DFT results

Crystal & Space group & Theory & Sound velocity, longitudinal [km/s] & Shear-wave speed [km/s] & Characteristic Debye temperature Θ [K] & observed \\
\hline
hexagonal close-packed Tm & - & revPBE & 3.03 & 1.81 & 189 & longitudinal speed of sound = 3.009 km/s (293 K), transverse speed of sound = 1.77 km/s, Debye temperature = 200 K (0 K, from elastic constants) \\
NaAlGe & P4/nmm & revPBE & 4.44 & 2.53 & 297 & - \\
Tl & P63/mmc & PBE & 1.80 & 0.755 & 79.0 & longitudinal speed of sound = 1630 m/s (hcp), transverse speed of sound = 480 m/s, Debye temperature = 78.5 K (compiled low-temperature limit) \\
Eu & Im-3m & r2SCAN & 2.19 & 1.27 & 116 & Eu (bcc, Im-3m): Debye temperature = 127 K \\
CuV$_2$S$_4$ & Fd-3m & rev-vdW-DF2 & 5.83 & 2.84 & 372 & - \\
KAl3(SO4)2(OH)6 & R-3m & PBE & 6.31 & 3.97 & 589 & - \\
stage-1 RbC$_8$ & - & revPBE+D3 & 8.84 & 5.29 & 349 & Debye temperature = 361.9 K (calorimetric, low-temperature calorimetry) \\
C15 HfZn$_2$ & - & LDA & 4.49 & 2.46 & 330 & Debye temperature = 289 K (cubic Laves phase, MgCu2 type, polycrystal, calorimetric, at 0 K, zero field) \\